First-principles data

1. ordered In0.5GaAl0.5O3 in Cm, no. 8, +3% strain along [010], no Poisson relaxation: r²SCAN calculated minimum vertical band gap 2.777 eV
2. MoAl12 in Im-3, -1% uniaxial strain along [111]: SevenNet-0 (machine-learned potential) strain energy 0.284 meV/atom, uniaxial tensile stress (negative in compression) -0.530 GPa
3. wurtzite-derived zinc silicon nitride, uniaxially strained by -1.5% along [100]: GGA-PBEsol (remark: doubtful) hole effective mass (harmonic mean over directions) 1.227 m_e
4. ZrTa2C3 in C2/c, no. 15: r²SCAN (remark: doubtful: it includes the strain energy of another functional's geometry) formation energy -0.86 eV/atom
5. PbVO3 in Pm-3m, no. 221, keeping the PbSbO3 lattice: PW91 electronic density of states near the Fermi level (within about 0.2 eV) 0.475 states/eV per atom, spin polarization P close to the Fermi level 100 %, maximum spin magnetic moment on a single atom 1.325 μ_B
6. MgCdZnO3 in Cm, no. 8, shear strain of +4.5% between the [010] and [001] directions: r2SCAN+D3(BJ) calculated VBM–CBM gap 1.31 eV
7. Mg2AlNbO6 in R3, no. 146, ordered R3 structure with 46% unlike-atom pairs: AM05 calculated VBM–CBM gap 3.77 eV
8. ScAu2 in P6/mmm, no. 191, under 3 GPa pressure: LDA+U electronic density of states near the Fermi level (within about 0.2 eV) 0.857 states/eV per atom, mean magnitude of the group velocity on the Fermi surface 3.948 10⁵ m/s
9. ZrWN2 in R-3m, no. 166: GGA-PBE formation energy -0.80 eV/atom
10. Ti5Al2C3 MAX phase, uniaxially strained by -1% along [1-100]: GGA-PBE electronic density of states near the Fermi level (within about 0.2 eV) 0.307 states/eV per atom
11. ordered MoS0.5Se1.5, freestanding sheet: GFN1-xTB (tight binding) softest optical mode frequency at q = 0 (negative if unstable) 92.16 cm⁻¹
12. YIn4N5 in C2/m: r2SCAN+D3(BJ) calculated VBM–CBM gap 0.91 eV
13. Cs2CdPbBr6 in Fm-3m, no. 225, +1% equibiaxial strain in (001): LAK electron effective mass 0.29 m_e
14. Y4Ti3SnO14 in R-3m, no. 166, shear strain of +1.5% between the [1-100] and [11-20] directions: r²SCAN nearest-neighbor distance averaged over all atoms 2.029 angstrom, distance from tin to the closest atom in its first coordination shell 2.042 angstrom, longest Sn–neighbour distance in the first coordination sphere 2.056 angstrom
15. GaSc3N4 in Pmm2, at 8 GPa: GGA-PBE (remark: without LO-TO splitting) highest-frequency Γ mode without LO–TO splitting 681 cm⁻¹
16. In3P2Sb in I-4m2, at 3 GPa: GGA-PBEsol softest optical mode frequency at q = 0 (negative if unstable) 34.33 cm⁻¹
17. B1 yttrium monoselenide, -1% equibiaxial strain in (001): GGA-PBE (remark: without LO-TO splitting) highest-frequency Γ mode without LO–TO splitting 212 cm⁻¹
18. Al4PAs3 in Pmm2, +2.25% biaxial strain in the (001) plane: r²SCAN electron effective mass 0.34 m_e
19. Ti6NbN7 in R-3m, no. 166: PET-MAD-S 1.6 (machine-learned potential) C44 185.8 GPa
20. AgAuB2C2 in P-3m1, no. 164, (0001) in-plane biaxial strain of -3%, no out-of-plane cell relaxation: rev-vdW-DF2 nearest-neighbor distance averaged over all atoms 1.920 angstrom, distance from gold to the closest atom in its first coordination shell 2.674 angstrom, longest Au–neighbour distance in the first coordination sphere 2.674 angstrom
21. Fe2Pt3PdNi2 in Pmm2, no. 25, uniaxially strained by -0.8% along [001]: GGA-PBEsol atomic volume 13.1 A^3/atom
22. β-trisilicon tetranitride in P63/m, no. 176, +1.6% equibiaxial strain in (11-20): r2SCAN+D4 atomic volume 10.5 A^3/atom [measured: unstrained Si3N4 (P63/m): volume = 10.39 Å³/atom (200 K, diffraction)]
23. BaCu2SnSe4 (BCTSe) in Ama2, no. 40, (100) in-plane biaxial strain of -2.4%, no out-of-plane cell relaxation: GGA-PBE (remark: doubtful) mean in-plane stress σ∥ (positive = tensile) -1.937 GPa
24. Sc2PBr in Ima2, on the lattice of In2PBr: GGA-PBEsol electronic density of states near the Fermi level (within about 0.4 eV) 0.947 states/eV per atom
25. LaAgZnAs2 in P3m1, +3.6% shear strain between [1-100] and [0001]: GGA-PBEsol nearest-neighbor distance averaged over all atoms 2.662 angstrom, distance from arsenic to the closest atom in its first coordination shell 2.579 angstrom, longest As–neighbour distance in the first coordination sphere 2.673 angstrom
26. Pt3NiAl4 in R3: PET-OMat-S (machine-learned potential) atomic volume 14.3 A^3/atom
27. Li2Cu2NCl in Immm: GGA-PBEsol calculated VBM–CBM gap 1.70 eV
28. ordered CdS0.8Te0.2 in R-3m, no. 166: PET-MAD-S 1.6 (machine-learned potential) C44 33.06 GPa
29. SnSi3CGe3 in Pm, no. 6, +3% equibiaxial strain in (001): PET-OMat-S (machine-learned potential) atomic volume 21.1 A^3/atom
30. ordered Sn0.5Ge0.5O2 in I-4m2, no. 119, uniaxially strained by +1.2% along [001]: GGA-PBE lattice parameter a 3.905 angstrom, lattice constant c 9.935 angstrom, D_calc 5.598 g cm⁻³, nearest-neighbor distance averaged over all atoms 1.949 angstrom, distance from germanium to the closest atom in its first coordination shell 1.894 angstrom, longest Ge–neighbour distance in the first coordination sphere 1.987 angstrom
31. LiHV2O6 in R3, no. 146, under 1.5 GPa pressure: HSE calculated VBM–CBM gap 3.35 eV
32. Cd3S2Se in P3m1, -2% biaxial strain in the (10-10) plane: GGA-PBEsol calculated VBM–CBM gap 0.67 eV